WC gives Sn3Se2Te in Immm a bulk modulus of 52 GPa.
SevenNet-0+D3(BJ) (machine-learned potential) predicts that Zr4N4SO in Cm has a bulk modulus of 71 GPa.
PET-MAD-S 1.6 (machine-learned potential) gives TaNbMoP3 (tantalum niobium molybdenum phosphide) in Amm2 a bulk modulus of 176 GPa.
PET-OMat-S (machine-learned potential) gives VCr intermetallic in Pm-3m a bulk modulus of 206 GPa.
DFT-PBE predicts that anti-NiAs-type niobium nitride has a bulk modulus of 306 GPa. Experimentally, NbN (hexagonal epsilon-NbN, P63/mmc) has a bulk modulus of 360 GPa (powder, synchrotron XRD in diamond-anvil cell).
PET-OMat-S (machine-learned potential) gives CoNi2Fe intermetallic in I-4m2 a bulk modulus of 179 GPa.
GFN1-xTB (tight binding) gives wurtzite indium phosphide a bulk modulus of 68 GPa. In the lab, InP (F-43m) shows a bulk modulus of 72.9 GPa.
DFT-PBEsol gives Cd5SSe4 in R3m a bulk modulus of 54 GPa.
SevenNet-l3i5 (machine-learned potential) predicts that RuCoSi4 (ruthenium cobalt silicide) in R-3m has a bulk modulus of 158 GPa.
PET-OMAD-S (machine-learned potential) gives YIn5N6 (yttrium indium nitride) in P2/m a bulk modulus of 161 GPa.
DFT-PBEsol predicts that NaH2PO3Te in Cm has a bulk modulus of 22 GPa.
revPBE+D3(BJ) predicts that wurtzite boron phosphide has a bulk modulus of 176 GPa. In experiments on BP (zinc blende, F-43m), the bulk modulus is 173 GPa (elastic measurements).
AM05 predicts that FeSi-type RuSi in P213 has a bulk modulus of 240 GPa.
PBE+D3(BJ) gives AlBNAs in P-6m2 a bulk modulus of 81 GPa.
MACE-MPA-0 (machine-learned potential) gives Ga6N5P in Cm a bulk modulus of 110 GPa.
PET-MAD-S 1.6 (machine-learned potential) gives CaMgNF in I-4m2 a bulk modulus of 88 GPa.